First-principles data

r2SCANh predicts that langasite-type Sr3Ga3TaSi2O14 (remark: of the electrons alone, at long wavelengths) has a refractive index of 1.77 and a birefringence of 0.0525.
r2SCAN with independent particles and r2SCAN's gap, at 589 nm gives BeTe (F-43m) (on the r2SCAN structure) a refractive index of 2.84 and a birefringence of 0.000. In the lab, it shows a refractive index of 2.65 (at 589 nm).
RPBE gives rutile SnO2 (P42/mnm, No. 136) (remark: of the electrons alone, at long wavelengths) a refractive index of 2.23 and a birefringence of 0.0552. As measured, it has a refractive index of 1.997 (tetragonal, 293 K) and a size of the birefringence of 0.098 (cassiterite, at 589 nm).
r2SCAN0 predicts that rock-salt RbI (Fm-3m) (remark: of the electrons alone, at long wavelengths) has a refractive index of 1.60 and a birefringence of 0.000. As measured, it has a refractive index of 1.6474 (at 589.3 nm).
hybrid DFT (HSE06) predicts that inverse spinel MgFe2O4 (Imma, No. 74) (at the r2SCAN-D3 optimized geometry) (remark: D3 may have made this false; on the structure from r²SCAN+D3, of the electrons alone, at long wavelengths) has a refractive index of 2.17 and a birefringence of 0.0745. Experimentally, MgFe2O4 (magnesioferrite, Fd-3m) has a refractive index of 2.39 (at 589 nm).
hybrid DFT (HSE06) gives triclinic TlSbS2 (using the r2SCAN-rVV10 relaxed structure) (remark: on the structure from r²SCAN+rVV10, of the electrons alone, at long wavelengths) a refractive index of 2.96 and a birefringence of 0.561.
r2SCAN with independent particles and HSE06's gap, at 589 nm predicts that YAG (Y3Al5O12) (Ia-3d) (on the r2SCAN structure) has a refractive index of 1.81 and a birefringence of 0.000. When it is measured, the refractive index is 1.83 (garnet, at 1060 nm).
HSE06+D3 gives delafossite CuAlO2 (R-3m) (remark: of the electrons alone, at long wavelengths) a refractive index of 2.15 and a birefringence of 0.279.